Computed values

MoZr2Se6 (C2/m) by HSEsol (remark: not the ground state) -> magnetic moment per atom 0.22 Bohr magnetons per atom
CaIrO<sub>3</sub> (Cmcm, orthorhombic), under 8 GPa pressure by optB88-vdW (remark: doubtful) -> magnetic moment per atom 0.04 Bohr magnetons per atom [measured: CaIrO3 (Cmcm) at ambient pressure: saturation moment per atom 0.008 μB (polycrystal, 5 K, SQUID magnetometry)]
VO (I4/mmm, tetragonal), under 8 GPa pressure by PBE+U -> magnetic moment per atom 0.00 Bohr magnetons per atom
MgCoAu (Amm2), at 5 GPa by PBEsol -> magnetic moment per atom 0.47 Bohr magnetons per atom
double perovskite La<sub>2</sub>CrFeO<sub>6</sub> (R-3, rhombohedral), uniaxially strained by -2% along [0001] by PBE (remark: not the ground state) -> magnetic moment per atom 0.75 Bohr magnetons per atom
Co<sub>2</sub>PdPtNi<sub>2</sub> (P3m1, trigonal), uniaxially strained by +0.8% along [0001] by PBEsol -> magnetic moment per atom 0.92 Bohr magnetons per atom
Pb<sub>2</sub>Ni<sub>2</sub>OF<sub>6</sub> (Fd-3m, cubic) by r²SCAN -> magnetic moment per atom 0.00 Bohr magnetons per atom
LiMn2O4 (Imma) by HSE03 (remark: not the ground state) -> magnetic moment per atom 1.00 Bohr magnetons per atom
hexagonal perovskite BaVS<sub>3</sub> by HSE06 -> magnetic moment per atom 0.20 Bohr magnetons per atom
PbFe<sub>2</sub>ZrO<sub>6</sub> (R3, rhombohedral), uniaxially strained by +1% along [0001] by PBE -> magnetic moment per atom 0.00 Bohr magnetons per atom
MnSi (P2<sub>1</sub>3, cubic), with the lattice vectors of MnGe by r²SCAN -> magnetic moment per atom 1.06 Bohr magnetons per atom [measured: unstrained MnSi (P213): saturation moment per atom 0.2 μB (magnetization measurement)]
MnPtNi<sub>6</sub> (Fm-3m, cubic), uniaxial strain ∥ [001]: +2.25%, transverse dimensions constant by PBEsol -> magnetic moment per atom 0.93 Bohr magnetons per atom
CoNiCu<sub>2</sub> (P3m1, trigonal), ε<sub>biax</sub> = -2% in the (0001) plane by PBE -> magnetic moment per atom 0.53 Bohr magnetons per atom
Sr<sub>2</sub>HfFeO<sub>6</sub> (Fm-3m, cubic) by TPSS -> magnetic moment per atom 0.20 Bohr magnetons per atom
Ru<sub>2</sub>Co (P6<sub>3</sub>/mmc, hexagonal) by PBEsol (remark: doubtful) -> magnetic moment per atom 0.31 Bohr magnetons per atom
Rb2Fe3O4 (C2/c) by PBE+U -> magnetic moment per atom 0.00 Bohr magnetons per atom
MnCuCd2 (P4/mmm), +2.4% biaxial strain in the (001) plane by r²SCAN -> magnetic moment per atom 1.02 Bohr magnetons per atom
CaCo<sub>3</sub>Sn<sub>4</sub>O<sub>12</sub> (Im-3, cubic) by PBE+U -> magnetic moment per atom 0.15 Bohr magnetons per atom
MnNiAs (P-62m, hexagonal), under 6 GPa pressure by r²SCAN -> magnetic moment per atom 1.16 Bohr magnetons per atom
MnSe2O5 (C2/c) by PBE+U -> magnetic moment per atom 0.00 Bohr magnetons per atom
NiSnP2O8 (Pmc21) by PBE+U -> magnetic moment per atom 0.17 Bohr magnetons per atom
Ca3Fe2Ge4O14 (P321) by r²SCAN -> magnetic moment per atom 0.00 Bohr magnetons per atom
Mn<sub>3</sub>IrAl<sub>3</sub>Sn (P-6m2, hexagonal), ε<sub>biax</sub> = -2.4% in the (0001) plane by PBE -> magnetic moment per atom 0.67 Bohr magnetons per atom
Cs2MnSnTe4 (Fddd), +3.6% uniaxial strain along [010] by BLYP -> magnetic moment per atom 0.62 Bohr magnetons per atom